compound, space group, system, theory, remark, result, experiment
Ta2Nb3Ru5, P2/m, "Pb substituting for Ta, 1 in 6", DFT-r2SCAN, -, DOS near EF (about ±0.4 eV) 0.567 states/eV per atom, -
Cs2AgPbBr6, I4/m, -, vdW-DF3-opt1, -, DOS near EF (about ±0.4 eV) 0.181 states/eV per atom, -
Mn₂FePt₃Ni₆, P4/mmm, "Co dopant on a Ni site (next to 4 Mn, 4 Ni and 4 Pt), 1-in-24 replacement", DFT-PBEsol, -, DOS near EF (about ±0.4 eV) 0.962 states/eV per atom; spin polarization near the Fermi level -5.49 %; total magnetic moment per cell 58.81 μB; maximum site-projected spin moment 3.359 μB, -
Mg₂VI₆, P-31m, "neutral F interstitial defect, 27 atoms per supercell", rVV10, -, total magnetic moment per cell 8 μB; maximum site-projected spin moment 2.474 μB, -
Ag₂In, -, "film, in (101) orientation,, ≈8-Å-thick layer, film plane {610} in the underlying cubic frame, outermost In exchanged for Sn", DFT-PBEsol, doubtful, DOS near EF (about ±0.2 eV) 0.368 states/eV per atom, -
AgCuIn2Te4, I-42m, -, DFT-HSE06, -, calculated band-gap energy 0.71 eV, -
InGa₄As₄Sb, Cm, "(010) slab, 8.2 Å thick", DFT (LDA), -, CBM depth below vacuum 3.97 eV, -
La₃Fe₂Cu₂Si₄, Immm, "neutral antisite Cu on the La sublattice (15-fold site), 33 atoms per supercell", DFT-r2SCAN, -, DOS near EF (about ±0.4 eV) 0.599 states/eV per atom, -
FeB, Cmcm, -, PBEsol+DMFT, -, largest screened d-shell local moment in the paramagnetic phase 0.985 μB; maximum instantaneous local moment of a d shell 1.927 μB, -
Ba3Sr3Ca8, P-1, "neutral Ba vacancy (next to 2 Ba, 6 Ca and 4 Sr), 28-atom cell, from the pure elements", DFT-HSE06, doubtful: it includes the strain energy of another functional's geometry, E_f 0.98 eV, -
YGa2AlN4, Pmm2, -, DFT-HSE06, -, mean atomic volume 12.5 Å^3/atom, -
SrNiSn₃, I4mm, "Zr dopant on a Sr site, 1-in-5 replacement", r2SCAN+SOC, -, DOS near EF (about ±0.4 eV) 0.383 states/eV per atom, -
HfNi₆Ge₆, P6/mmm, "(10-11) slab, 7.6 Å thick", DFT-r2SCAN, -, DOS near EF (about ±0.2 eV) 0.740 states/eV per atom, -
V₃Mn₂Co, P4/mmm, "(110) slab, 4.0 Å thick", optPBE-vdW, -, DOS near EF (about ±0.2 eV) 1.049 states/eV per atom; maximum site-projected spin moment 0.000 μB, -
hcp Au, -, "substitutional Cu dopant, 1-in-36 replacement", MACE-MPA-0 (machine-learned potential), -, ΔE_sub 0.01 eV, -
Lu2Si2O7, P41212, "neutral Si vacancy, 44-atom cell", DFT-HSE06, -, calculated maximum bandgap in the neighbourhood of the Fermi energy 3.099 eV; calculated electronic gap between occupied and empty levels 3.099 eV; total magnetic moment per cell 2 μB; maximum site-projected spin moment 0.781 μB, "undoped Lu2Si2O7 (C2/m): optical gap 7.15 eV (10 K, exciton peak in synchrotron VUV luminescence excitation)"
In8Si3GeO4, C2, -, optB88-vdW, doubtful: it includes the strain energy of another functional's geometry, ΔHf -0.47 eV per atom, -
Cu₃InSe₄, I-42m, "(100) slab, 5.6 Å thick", r2SCAN+D4, doubtful: it includes the strain energy of another functional's geometry, surface energy γ 0.97 J/m², -
MnPdNi₄, P-1, -, DFT-HSE06, -, DOS near EF (about ±0.4 eV) 0.258 states/eV per atom; spin polarization near the Fermi level -24.24 %; maximum site-projected spin moment 3.989 μB, -
Pd3NiCu2, P4/mmm, -, PET-OMat-S (machine-learned potential), -, mean atomic volume 13.5 Å^3/atom, -
Zr₅V₂C₂N₅, P1, "neutral missing N atom (site 2 of 5), 28 atoms per supercell", DFT-PBEsol, "doubtful: the cells may differ in a second way, such as a distortion that only some of them made, so their differences needn't come from the stated change", DOS near EF (about ±0.4 eV) 0.393 states/eV per atom, -
SrCa5Zn6, Cmmm, "(100) surface, 7.8 Å film", HSE12, -, work function φ 3.10 eV, -
Sc₄Ir₂Si, R-3m, "(0001) slab, 14.6 Å thick", DFT-PBEsol, -, surface energy γ 1.14 J/m², -
MnB₂SnO₆, R-3, "Si dopant on a B site, 1-in-8 replacement", DFT-r2SCAN, -, lattice parameter a 4.824 Å; unit-cell edge length c 15.43 Å; ⟨d⟩ from the doped site to its 3 NNs 1.660 Å; volumetric strain based on volume per atom 2.766 %, -